Calculated properties

Ca2SiGeO6 (Fm-3m) by MACE-MPA-0 (machine-learned potential) → elastic Debye temperature 835.5 K
AgCaSi3 (I4mm) by GGA-PBEsol → formation energy -0.23 eV per atom
BaRu2Sb2 (I4/mmm) by MS-PBEl → density of states within about 0.2 eV of the Fermi level 0.343 states/eV per atom
MgCdPbZnSe4 (I-4), +1% uniaxial strain along [110] by GGA-PBEsol → computed smallest direct gap 2.041 eV
LaN2STa (P4mm) by PET-OMat-S (machine-learned potential) → elastic constant C44 25.41 GPa, Poisson's ratio (Hill average) 0.309, longitudinal speed of sound in a polycrystal 4.862 km/s, transverse speed of sound in a polycrystal 2.556 km/s, elastic Debye temperature 323.9 K
EuGe2-type barium disilicide, -1.5% biaxial strain parallel to (11-20) by r²SCAN+SOC → volume 25.0 Å³ per atom; vs lab value: unstrained BaSi2 (P-3m1): volume = 25.20 Å³/atom (diffraction)
AgAuPt2 (P2/m), +1% biaxial strain parallel to (001) by SOGGA (remark: without LO-TO splitting) → highest zone-center phonon 202 cm⁻¹
rubidium silicide (P3m1) by vdW-DF-cx → computed band gap 0.00 eV
Hf2Se3TaTe3 (P3m1), biaxially strained by -4.5% in the (0001) plane, cell otherwise fixed by HSE06+D3(BJ) (remark: doubtful) → density of states within about 0.2 eV of the Fermi level 0.365 states/eV per atom
GaAl2P2As (I-4m2), +1.5% biaxial strain in the (001) plane by r²SCAN+D3(BJ) → energy relative to the unstrained cell 3.906 meV/atom, mean in-plane stress, positive in tension 1.954 GPa
CuGaHg2S4 (I-42m) by GGA-PBEsol → volume 21.6 Å³ per atom
ScHfN (P-6m2) by PET-OMat-S (machine-learned potential) → formation energy -1.26 eV per atom